First-principles data

Task: estimate the BLYP result for CoZnTe2 [P-4m2, #115] (+3% (001) biaxial strain, out-of-plane dimension fixed).
Answer: magnetization M 0.00 Bohr magnetons per atom

Q: What does DFT-LDA give for FeSe [P6_3/mmc, #194] (uniaxial strain ∥ [1-100]: -1.5%)?
A: The magnetization M is 0.76 Bohr magnetons per atom.

Task: estimate the DFT-LDA result for FePt2Co [P4/mmm].
Answer: magnetization M 1.37 Bohr magnetons per atom

Task: estimate the r2SCAN meta-GGA result for NaVW2O8 [P2/c].
Answer: magnetization M 0.00 Bohr magnetons per atom

Q: What does rev-vdW-DF2 give for Fe5B2P [I4/mcm, #140] ((001) biaxial strain, ε = +1.5%)?
A: The magnetization M is 0.97 Bohr magnetons per atom.
In the lab, unstrained Fe5B2P (tetragonal Cr5B3-type, I4/mcm) shows a saturation moment per atom of 1.075 μB (single crystal, magnetisation).

Task: estimate the GGA-PBEsol result for Mn2Fe2Co [Cm, #8] ((001) biaxial strain, ε = +3.6%) (remark: doubtful).
Answer: magnetization M 0.31 Bohr magnetons per atom

Q: What does LAK give for GdYPt2Bi2 [R3m, #160]?
A: The magnetization M is 1.17 Bohr magnetons per atom.

Q: What does GGA-PBEsol give for CrTaNbC3 [Amm2, #38] (FM ordering)?
A: The magnetization M is 0.32 Bohr magnetons per atom.

Task: estimate the GGA-PBE result for Ti3Co2SiP2 [Cmcm].
Answer: magnetization M 0.00 Bohr magnetons per atom

Task: estimate the TPSS result for SrTi3O6 [R32].
Answer: magnetization M 0.20 Bohr magnetons per atom

Q: What does GGA-PBEsol give for quaternary Heusler RuFeCoSi?
A: The magnetization M is 1.11 Bohr magnetons per atom.
In the lab, RuFeCoSi (F-43m) shows a saturation moment per atom of 1.2 μB (5 K, isothermal magnetisation).

Task: estimate the GGA-PBE result for Mn6ZnGeC2 [P4/mmm] (+0.5% uniaxial strain along [001]).
Answer: magnetization M 0.77 Bohr magnetons per atom

Q: What does GGA-PBE give for GaVCGe [P3m1, #156]?
A: The magnetization M is 0.22 Bohr magnetons per atom.

Q: What does GGA-PBEsol give for CrFeRh4Ge2 [R-3m]?
A: The magnetization M is 0.96 Bohr magnetons per atom.

Q: What does GGA-PBEsol give for LiErSe2 [R-3m, #166]?
A: The magnetization M is 0.72 Bohr magnetons per atom.

Q: What does r2SCAN meta-GGA give for Mn2Co2N [P4/mmm, #123] ((110) biaxial strain, ε = +1%)?
A: The magnetization M is 1.92 Bohr magnetons per atom.

Task: estimate the GGA-PBEsol result for RuWO5 [I4mm, #107] (under 6 GPa).
Answer: magnetization M 0.09 Bohr magnetons per atom

Q: What does revPBE give for cubic double perovskite Ba2CaOsO6?
A: The magnetization M is 0.20 Bohr magnetons per atom.

Q: What does GGA-PBEsol give for Fe2Co5Pt3 [P3m1, #156]?
A: The magnetization M is 1.43 Bohr magnetons per atom.

Task: estimate the GGA-PBEsol result for SrMn2BiO6 [I4mm].
Answer: magnetization M 0.70 Bohr magnetons per atom

Q: What does WC give for La2RuAlO6 [Fm-3m]?
A: The magnetization M is 0.07 Bohr magnetons per atom.

Task: estimate the GGA-PBE result for GaVTe4 [P2/m] (-1.5% uniaxial strain along [001]).
Answer: magnetization M 0.00 Bohr magnetons per atom

Q: What does GGA-PBE give for a 2D sheet of VAsCl (same cell size and shape as VAsBr)?
A: The magnetization M is 0.33 Bohr magnetons per atom.

Task: estimate the GGA-PBE result for CuCr2O4 [Fd-3m] (+1.5% biaxial strain in the (111) plane).
Answer: magnetization M 0.71 Bohr magnetons per atom
When CuCr2O4 (I41/amd) is measured, the net moment is 0.104 μB/atom (at 2 K, by SQUID magnetometry, on a powder).

Q: What does AM05 give for RuIr [Pm-3m, #221]?
A: The magnetization M is 0.00 Bohr magnetons per atom.

Q: What does r2SCAN meta-GGA give for Bi2FeAlO6 [R3, #146]?
A: The magnetization M is 0.50 Bohr magnetons per atom.

Task: estimate the GGA-PBE result for PdMnSbBi [P3m1, #156] ((0001) biaxial strain, ε = +1.5%).
Answer: magnetization M 0.00 Bohr magnetons per atom

Q: What does optB88-vdW give for Fe2IrPtNi4 [Pmm2, #25]?
A: The magnetization M is 1.10 Bohr magnetons per atom.

Task: estimate the GGA-PBEsol result for FePtNi6 [P4/mmm] (-4.5% biaxial strain in the (001) plane).
Answer: magnetization M 0.79 Bohr magnetons per atom

Task: estimate the DFT-LDA result for MnTiO4 [Cmmm] (+0.8% biaxial strain in the (100) plane).
Answer: magnetization M 0.00 Bohr magnetons per atom

Task: estimate the GGA-PBE result for Sr3FeWO7 [I4mm, #107] (shear strain of +5.4% between the [001] and [110] directions).
Answer: magnetization M 0.32 Bohr magnetons per atom

Task: estimate the rev-vdW-DF2 result for MoSn2S6 [C2/m, #12] (uniaxial strain ∥ [100]: +2%).
Answer: magnetization M 0.07 Bohr magnetons per atom